Computed values

Ta2IrCo3 intermetallic in R-3m by r²SCAN+rVV10 (remark: doubtful: the cells may be in different spin or electronic states, so their differences needn't come from the stated change) -> volume 13.5 Å³ per atom
KBaSrO6I in R3 by GGA-PBEsol -> volume 18.1 Å³ per atom
stannite Cu2HgGeS4 in I-42m by r²SCAN -> volume 19.9 Å³ per atom [experiment: volume = 19.84 Å³/atom (diffraction)]
HgCd5S3Se3 in P3m1 by r²SCAN -> volume 27.2 Å³ per atom
tungsten nitride WN in P-62m by SevenNet-l3i5 (machine-learned potential) -> volume 11.1 Å³ per atom [experiment: WN (P-6m2): volume = 10.23 Å³/atom (diffraction)]
Si2CGe in Pmm2, -0.75% uniaxial deformation along [010] by HSE -> volume 15.4 Å³ per atom
GaAuBi2 intermetallic in R3m by HSE -> volume 32.2 Å³ per atom
AgAl5 intermetallic in P2/m by MS-PBEl -> volume 16.5 Å³ per atom
magnesium zinc oxide Mg3ZnO4 in Cmmm, at a pressure of 2 GPa by GGA-PBEsol -> volume 9.3 Å³ per atom
strontium magnesium selenide Sr4MgSe5 in R-3m by PET-OMAD-S (machine-learned potential) -> volume 27.7 Å³ per atom
TaAl intermetallic in Immm by GGA-PBEsol -> volume 17.1 Å³ per atom
ZrOSe in P4/nmm by HISS+SOC -> volume 14.7 Å³ per atom
GaMoO4F in P4/nmm, at a pressure of 12 GPa by r²SCAN+D3(BJ)-ATM -> volume 11.9 Å³ per atom
In7P2As2Sb3 in R3m, +1.2% uniaxial deformation along [0001] by r²SCAN -> volume 30.7 Å³ per atom
BiSc3S2Te4 in R3m by LDA -> volume 26.5 Å³ per atom
CdIn4P4Se in R3m by GGA-PBEsol -> volume 25.9 Å³ per atom
Ru4NiAu in P4/mmm by LDA -> volume 13.3 Å³ per atom
TiSi2C3 in P63mc by r²SCAN -> volume 11.2 Å³ per atom
Ba2MgAu intermetallic in Amm2 by r²SCAN+SOC -> volume 38.2 Å³ per atom
MgZnSSe in R3m, at a pressure of 1.5 GPa by r²SCAN -> volume 22.2 Å³ per atom
hexagonal HgO by LDA -> volume 15.3 Å³ per atom [experiment: HgO (Imm2): volume = 16.13 Å³/atom (diffraction)]
BaMgAl3 intermetallic in I-4m2 by optB88-vdW -> volume 25.5 Å³ per atom
LaScPt2Zn in I-4m2, -3% biaxial strain in the (001) plane by rMS-RPBEl -> volume 20.3 Å³ per atom
Ca2Mg2SeS3 in Amm2 by GGA-PBEsol -> volume 22.4 Å³ per atom